Simulation summary

We ran MACE-MPA-0 (machine-learned potential) on LaCu2Ga3 (P6/mmm) and found that its ΔH<sub>f</sub> is -0.44 eV atom⁻¹.
We ran r²SCAN on rhombohedral ordered Zr<sub>1.5</sub>Ti<sub>0.5</sub>FeAl<sub>3</sub> (R3m) (remark: doubtful) and found that its magnetization M is 0.25 μB per atom.
When trigonal CaLa<sub>2</sub>Te<sub>3</sub> (P-3m1) is calculated with HSE03 (remark: without LO-TO splitting), the highest optical phonon frequency at Γ is 166 cm^-1.
When tetragonal Ta<sub>10</sub>VMo (I4/mmm) is calculated with SOGGA, the volume per atom is 17.0 Å³/atom.
When orthorhombic ordered BaScAgS<sub>2</sub>Te<sub>0.5</sub>Se<sub>0.5</sub> (Amm2) is calculated with PBEsol, the volume per atom is 24.2 Å³/atom.
When tetragonal VCu (P4/mmm) (with the lattice vectors of VPt) is calculated with optB86b-vdW (remark: without LO-TO splitting), the highest optical phonon frequency at Γ is 216 cm^-1.
We ran GW (G0W0@r2SCAN) on trigonal HgMg<sub>5</sub>S<sub>3</sub>Se<sub>3</sub> (P3m1) and found that its computed min. direct gap is 2.518 eV.
When CsRbLi4Br6 (C2/m) is calculated with PET-MAD-S 1.6 (machine-learned potential) (remark: without LO-TO splitting), the highest optical phonon frequency at Γ is 331 cm^-1.
We ran r²SCAN on hexagonal YSi<sub>2</sub> (P6/mmm) (uniaxial strain ε = +1.2% along [1-100]) and found that its volume per atom is 19.0 Å³/atom. In experiments on unstrained YSi2 (P6/mmm), the volume is 17.53 Å³/atom (diffraction).
We ran r2SCAN+D3(BJ) on tetragonal CsRb<sub>2</sub>TaPo<sub>4</sub> (I-42m) and found that its ΔH<sub>f</sub> is -0.71 eV atom⁻¹.
We ran PET-MAD-S 1.6 (machine-learned potential) on IrGa2 (P-62m) and found that its c<sub>44</sub> is 61.02 GPa, its VRH Poisson's ratio is 0.357, its longitudinal wave velocity of the polycrystalline aggregate is 4.245 km s⁻¹, its speed of sound (shear waves, polycrystal) is 2.004 km s⁻¹ and its θ<sub>D</sub> from elastic constants is 274.1 K.
We ran r²SCAN on orthorhombic ordered Sc<sub>0.25</sub>Ga<sub>0.25</sub>Al<sub>0.5</sub>N (Cmmm) (at 12 GPa) and found that its volume per atom is 9.0 Å³/atom.
We ran MS2 on Pb2GeSi7 (Imm2) (on the lattice of Sn2GeSi7) and found that its electronic DOS in a window of about ±0.2 eV centered on the Fermi energy is 0.036 states/eV per atom.
When K2WOCl5 (I4mm) (on the lattice of Rb2WOCl5) is calculated with PBEsol, the electronic DOS in a window of about ±0.2 eV centered on the Fermi energy is 0.410 states/eV per atom.
We ran MACE-MPA-0 (machine-learned potential) on rhombohedral BeZnSe<sub>2</sub> (R3m) (uniaxial strain ε = +2% along [0001]) and found that its volume per atom is 20.9 Å³/atom.
We ran PBEsol on Lu5ScTaO12 (P1) and found that its ΔH<sub>f</sub> is -3.40 eV atom⁻¹.
When A15 V<sub>3</sub>Au is calculated with PBEsol+DMFT, the largest screened d-shell local moment in the paramagnetic phase is 0.532 μB, the largest instantaneous d-shell moment m<sub>inst</sub> is 1.994 μB and the quasiparticle mass enhancement is 1.516.
We ran HISS on Ba2CdGa2O6 (C2/m) and found that its computed band gap is 4.15 eV.
We ran PET-MAD-S 1.6 (machine-learned potential) on tetragonal LiYTe<sub>2</sub> (P4/mmm) and found that its lowest zone-center optical phonon frequency (negative if imaginary) is 45.83 cm^-1.
We ran LDA on tetragonal K<sub>2</sub>HgSiSe<sub>4</sub> (I-42m) (uniaxial strain ε = -1.2% along [001]) and found that its volume per atom is 24.9 Å³/atom.
We ran r2SCAN+D4 on cubic MgCdIn (F-43m) and found that its electronic DOS in a window of about ±0.4 eV centered on the Fermi energy is 0.356 states/eV per atom.
When cubic Cs₂MgGeCl₆ (Fm3̄m) is calculated with r²SCAN (remark: without LO-TO splitting), the highest optical phonon frequency at Γ is 270 cm^-1.
We ran HISS on Hf4AuN2S (P-6m2) and found that its computed band gap is 0.00 eV.
When triclinic RbB<sub>3</sub>S<sub>5</sub> (P1) is calculated with PBEsol, the electron band mass is 1.07 m0.